DFT results

1. MgHgSi₂P₄ (space group I4̄, No. 82), substitutional silver on the mercury site (AgHg), 1 in 5: DFT (r2SCAN) lattice parameter a 5.689 Å, c-axis length 10.31 Å, avg. dopant–NN distance (4 neighbors) 2.502 Å, ΔV/V (per-atom volumes) -0.567 %
2. (100)-oriented BaSr₂CaSb₂O surface (space group I4mm, No. 107), 9.9 Å film: hybrid DFT (HSE06) EA 1.94 eV
3. MoFePtNi, film with its surfaces parallel to the (100) planes, about 7 Å thick, with Mn for the outermost Fe: optPBE-vdW (remark: doubtful) calculated energy band gap 0.00 eV
4. Ag₄InBi (space group F4̄3m, No. 216), substitutional cadmium on the indium site (CdIn), 1 in 4: r²SCAN+D3(BJ) calculated occupied-unoccupied gap 0.000 eV
5. Sr₂TiTaO₆ (space group Fm3̄m, No. 225), substitutional rubidium on the strontium site (RbSr), 1 in 8: r²SCAN+SOC (remark: doubtful) energy of substitution 1.56 eV
6. (001)-oriented Pd₈GaGe₂ surface (space group Immm, No. 71), 11.6 Å film: hybrid DFT (HSE06) electronic DOS in a window of about ±0.2 eV centered on the Fermi energy 0.303 states/eV per atom
7. CaAgCu₄ (space group F4̄3m, No. 216), neutral missing copper atom (VCu), 24-atom cell, from the pure elements: r²SCAN+SOC (remark: doubtful: it includes the strain energy of another functional's geometry) E_f 0.82 eV
8. (100)-oriented Sr₂Au₂Al surface (space group Fdd2, No. 43), 10.8 Å film: HSEsol (remark: doubtful: it includes the strain energy of another functional's geometry) E_surf 0.74 J/m^2
9. monoclinic gadolinium oxide (space group C2/m, No. 12), substitutional scandium on the gadolinium site (ScGd) (site 1 of 3), 8.33% Sc: DFT (PBEsol) total spin moment per cell 77 μB, maximum atom-resolved spin moment 6.856 μB
10. AgMnSe2 (space group P-3m1), neutral Mn-on-Ag antisite, 36-atom cell, from the pure elements: DFT (PBEsol) E_f 0.04 eV
11. LaNiCuSi2 (space group I-4m2), (100) surface, 6.1 Å film: hybrid DFT (HSE06) (remark: doubtful: it includes the strain energy of another functional's geometry) E_surf 1.58 J/m^2
12. RhNi5Cu6 (space group P2/m): rMS-RPBEl electronic DOS in a window of about ±0.4 eV centered on the Fermi energy 1.200 states/eV per atom, degree of spin polarisation around EF -37.37 %, maximum atom-resolved spin moment 0.552 μB
13. Sc₂MnGe₂ (space group P4/mbm, No. 127), substitutional copper on the manganese site (CuMn), 1 in 6: HISS (remark: not the ground state) electronic DOS in a window of about ±0.4 eV centered on the Fermi energy 0.295 states/eV per atom, degree of spin polarisation around EF -3.08 %, total spin moment per cell 22.36 μB, maximum atom-resolved spin moment 4.457 μB
14. Sc2NbSi2 (space group P4/mbm): DFT (r2SCAN) lattice parameter a 6.894 Å, c-axis length 3.777 Å
15. Mg₂PbF₆ (space group P3̄1m, No. 162), neutral missing magnesium atom (VMg), 27-atom cell, from the pure elements: DFT (r2SCAN) E_f 11.21 eV
16. Ti2N (space group P-31m): MACE-MPA-0 (machine-learned potential) ΔEf -1.35 eV/atom; vs measured: Ti2N (P42/mnm): formation enthalpy = -397.4 kJ/mol (handbook value quoted as experimental)
17. Co₇PdNi₂ (space group P3m1, No. 156): SevenNet-0 (machine-learned potential) ΔEf 0.05 eV/atom
18. (112̄0)-oriented CaCdPH surface (space group P6₃mc, No. 186), 10.5 Å film: DFT (r2SCAN) ionisation energy 4.44 eV
19. Cs₂BaZnCdS₄ (space group Cm, No. 8): hybrid DFT (HSE06) density 4.125 g/cm^3, mean nearest-neighbour distance 2.749 Å, lattice parameter a 16.83 Å, unit-cell parameter b 4.310 Å, c-axis length 8.457 Å, lattice angle β of the conventional cell 111.4 degrees
20. MnB₂TiO₆ (space group R3̄, No. 148), neutral titanium antisite on the manganese site (TiMn), 40-atom cell, from the pure elements: DFT (PBEsol) E_f -2.18 eV
21. half-Heusler TiPtGe, substitutional lead on the germanium site (PbGe), 1 in 8: DFT (PBEsol) energy of substitution 1.46 eV
22. Zr₆BI₁₂ (space group R3̄, No. 148), substitutional niobium on the zirconium site (NbZr), 1 in 12: HISS (remark: doubtful: the average over energy may be far from the value at the Fermi level itself, and can even change the other way) electronic DOS in a window of about ±0.4 eV centered on the Fermi energy 0.118 states/eV per atom
23. (010)-oriented Pd₃Au₄Cu surface (space group C2/m, No. 12), 10.0 Å film: HISS work function φ 5.23 eV
24. Ba₂LaNbO₆ (space group C2/m, No. 12), substitutional antimony on the niobium site (SbNb), 1 in 4: hybrid DFT (HSE06) calculated max. energy gap near EF 4.672 eV, calculated occupied-unoccupied gap 4.672 eV
25. AlBNSb (space group P3m1, No. 156): DFT-LDA electronic DOS in a window of about ±0.4 eV centered on the Fermi energy 0.118 states/eV per atom
26. Ti₃ZnAl₂ (space group P4/mmm, No. 123), substitutional lead on the aluminum site (PbAl), 1 in 18: r²SCAN-L electronic DOS in a window of about ±0.4 eV centered on the Fermi energy 0.887 states/eV per atom
27. CdHg₂Se₂Te (space group Cm, No. 8), substitutional sulfur on the tellurium site (STe), 1 in 6: PET-OMat-S (machine-learned potential) energy of substitution -0.04 eV
28. Ta₄Al₅ (space group I4/mmm, No. 139): DFT (PBEsol) average volume per atom 16.2 Å³ per atom
29. Mg₄HfZr₃Cu₃AgIn₄ (space group R3m, No. 160): BEEF-vdW (remark: doubtful: it includes the strain energy of another functional's geometry) ΔEf -0.06 eV/atom
30. Mn₃Ga (space group P2₁/m, No. 11), substitutional germanium on the gallium site (GeGa), 1 in 8: DFT (PBEsol) (remark: doubtful) electronic DOS in a window of about ±0.4 eV centered on the Fermi energy 1.024 states/eV per atom, degree of spin polarisation around EF 1.05 %, maximum atom-resolved spin moment 2.195 μB
31. lanthanum polonide (LaPo) (space group Fm3̄m, No. 225): DFT (r2SCAN) K0 51 GPa
32. YPtAu₂ (space group I4/mmm, No. 139): SOGGA electronic DOS in a window of about ±0.2 eV centered on the Fermi energy 0.367 states/eV per atom, average Fermi velocity 6.203 10⁵ m/s